{"compound": "Bi2O2BrI", "space_group": "P4mm", "system": "sheet, 1 layer", "experiment": "bulk Bi2O2BrI (alloy, P4/nmm): band gap 1.86 eV (optical absorption edge)", "method": "HSE06+D3(BJ)", "computed band gap [eV]": 2.31}